First-principles data

Q: What does DFT (PBE) give for beta′-TiNi$_2$Al?
A: The mean density of states in a window of roughly ±0.4 eV centred on E$_F$ is 0.786 states/eV per atom.

Q: What does DFT (PBE) give for a Bi-for-Sn substitution (Bi$_{\mathrm{Sn}}$) in a sheet of SnSe$_2$ (14.3% Bi doping)?
A: The z$_{max}$ − z$_{min}$ of the atomic positions is 3.265 Å, the ⟨d⟩ from the doped site to its 6 NNs is 2.879 Å and the relative change in area per atom is 1.378 %.

Q: What does RPBE give for rhombohedral Au$_3$SbS$_3$ in R3c, #161?
A: The hole effective mass (harmonic mean over directions) is 0.503 m₀.

Task: estimate the revPBE result for rhombohedral HfZrC$_2$ in R-3m, #166.
Answer: mean density of states in a window of roughly ±0.4 eV centred on E$_F$ 0.138 states/eV per atom

Task: estimate the DFT (PBEsol) result for a (010)-oriented monoclinic FeNiB$_2$ surface in P2$_1$/m, #11 (film thickness 6.0 Å) (remark: doubtful).
Answer: workfunction 5.34 eV

Task: estimate the r2SCAN meta-GGA result for a (100)-oriented tetragonal Rb$_2$SiBrI$_5$ surface in I4mm, #107 (film thickness 15.8 Å).
Answer: ⟨d$_{NN}$⟩ 2.864 Å, slab thickness between the outermost nuclei 15.68 Å and minimum atomic pair distance r$_{min}$ 2.404 Å

Task: estimate the r2SCAN meta-GGA result for a Cd-for-Ag substitution (Cd$_{\mathrm{Ag}}$) in orthorhombic LaAg$_2$ in Imma, #74 (1 in every 16 substituted).
Answer: substitution energy -0.14 eV

Q: What does DFT-LDA give for Ga4AlSb5 in Imm2?
A: The VRH shear modulus G is 34.11 GPa, the aggregate Young's modulus Y (VRH) is 85.10 GPa, the Poisson's ratio (Voigt–Reuss–Hill average) is 0.247, the empirical Vickers hardness estimate is 5.151 GPa and the aggregate compressional wave velocity V$_P$ is 4.321 km/s.

Task: estimate the DFT-LDA result for a Pb-for-Al substitution (Pb$_{\mathrm{Al}}$) in cubic AlP (1 in every 16 substituted) (remark: doubtful).
Answer: M$_{tot}$ per cell 0.923 μB

Task: estimate the DFT (PBE) result for a Ga-for-Si substitution (Ga$_{\mathrm{Si}}$) (site 4 of 9) in monoclinic Sn$_5$Si$_9$ in Cm, #8 (1 in every 27 substituted).
Answer: mean density of states in a window of roughly ±0.4 eV centred on E$_F$ 0.095 states/eV per atom

Q: What does DFT (PBEsol) give for a Ta-for-Re substitution (Ta$_{\mathrm{Re}}$) in cubic ReO$_3$ (11.1% Ta doping) (remark: doubtful: the k-mesh, or the interpolation on it, may be too coarse)?
A: The mean density of states in a window of roughly ±0.4 eV centred on E$_F$ is 0.227 states/eV per atom.

Q: What does RPBE give for δ-HfN?
A: The atomic volume is 11.9 Å3/atom.
As measured, it has a volume of 11.53 Å³/atom (diffraction).

Task: estimate the PBE+D3(BJ) result for a sheet of WSTe in R3m (4 layers).
Answer: ⟨d$_{NN}$⟩ 2.521 Å, z$_{max}$ − z$_{min}$ of the atomic positions 22.62 Å and mean spacing of neighbouring layers 6.405 Å

Q: What does DFT (PBE) give for a (11-20)-oriented rhombohedral CdScInO$_4$ surface in R3m, #160 (film thickness 3.5 Å)?
A: The electron affinity (EA) is 4.12 eV.

Q: What does GFN1-xTB (tight binding) give for rocksalt AlAs in Fm-3m, #225?
A: The VRH shear modulus G is 32.44 GPa, the aggregate Young's modulus Y (VRH) is 87.06 GPa, the elastic constant C$_{11}$ is 200.4 GPa, the elastic constant C$_{12}$ is 37.43 GPa, the elastic constant C$_{44}$ is 15.53 GPa and the Poisson's ratio (Voigt–Reuss–Hill average) is 0.342.
In the lab, AlAs (F-43m) shows a shear modulus of 42.4 GPa, a Young's modulus of 116 GPa and a Poisson's ratio of 0.27.

Task: estimate the DFT-LDA result for a (10-10)-oriented 2H-CuGaO$_2$ surface in P6$_3$/mmc, #194 (film thickness 12.7 Å).
Answer: valence band maximum below the vacuum level 5.34 eV